Calculated properties

| compound | symmetry | system | functional | result | experimental value |
|---|---|---|---|---|---|
| TaVN3 | Cmcm | - | r2SCAN meta-GGA | calculated band gap 0.00 eV | - |
| K2Sr2Mo3O12 | P1 | nonmagnetic calculation | r2SCAN meta-GGA | formation energy -2.53 eV per atom | - |
| RbSiBO4 | P31c | - | GGA-PBE | density 3.53 g/cm³; energy above competing phases 59 meV/atom; cohesive energy 5.89 eV/atom | - |
| β-NaFeO2-type LISe | - | - | HSE06 hybrid DFT | magnetic moment 0.00 μB per atom | - |
| Fe2CrTcO6 | P1 | - | r2SCAN+U | density 5.70 g/cm³ | - |
| Li3EuMoN4 | P-43m | - | r2SCAN meta-GGA | volume 13.7 Å³ per atom | - |
| Cr2F5 | Imma | - | GGA-PBE | largest atomic moment 2.74 μB; magnetisation 0.00 T; lead of parallel spins over the best other order -134 meV per magnetic atom | Cr2F5 (C2/c): ordered moment = 3.59 μB (for Cr, 2 K, neutron powder diffraction) |
| HfOsB | Pnma | - | r2SCAN meta-GGA | formation energy -0.60 eV per atom | - |
| cesium fluoroborate (CsBF4) | F-43m | - | r2SCAN0 | volume 18.6 Å³ per atom | CsBF4 (Pnma): volume = 18.14 Å³/atom (diffraction) |
| Lu3BBi | Pm-3m | - | r2SCAN meta-GGA | bulk modulus 71 GPa | - |
| RbVMo2O8 | P-3m1 | - | r2SCAN meta-GGA | density 3.65 g/cm³; cohesive energy 5.59 eV/atom | - |
| cobalt metavanadate (CoV2O6) | C2/m | - | r2SCAN+U | volume 25.5 Å³ per atom | CoV2O6 (C2): volume = 11.12 Å³/atom (diffraction) |
| MgP4 | P21/c | - | LAK | magnetic moment 0.00 μB per atom | - |
| AgAsSe2 | R-3m | - | HSE06 hybrid DFT | calculated band gap 0.36 eV | AgAsSe2 (rocksalt (B1), Fm-3m): band gap = 0.9 eV |
| Co2O(SO4) | I41/amd | - | r2SCAN+U | formation energy -1.43 eV per atom | - |
| Li2FeW2O8 | P-1 | - | r2SCAN+U | magnetic moment 0.00 μB per atom | - |
| FeInF6 | R-3 | - | r2SCAN+U | formation energy -2.72 eV per atom | - |
| BaAl2Si4 | Cmc21 | - | r2SCAN+D3 | volume 21.8 Å³ per atom | - |
| tetragonal iron(II) chromite | - | - | r2SCAN+U | largest atomic moment 3.32 μB; magnetisation 0.31 T; lead of parallel spins over the best other order -37.8 meV per magnetic atom | FeCr2O4 (spinel, Fd-3m): saturation moment per atom = 0.11 μB |
| Li5CuO4 | P-1 | - | r2SCAN meta-GGA | calculated band gap 1.09 eV | - |
| AgHgMnCl5 | Cc | - | r2SCAN+rVV10 | largest atomic moment 4.37 μB; magnetisation 0.00 T; lead of parallel spins over the best other order -16 meV per magnetic atom | - |
| CaPtO3 | Cmcm | - | GGA-PBE | formation energy -1.58 eV per atom | - |
| BaRh2SnGe | P4/nmm | - | r2SCAN meta-GGA | volume 22.9 Å³ per atom | - |
| Na2Ba3C6S4 | R-3m | - | r2SCAN+rVV10 | volume 20.6 Å³ per atom | - |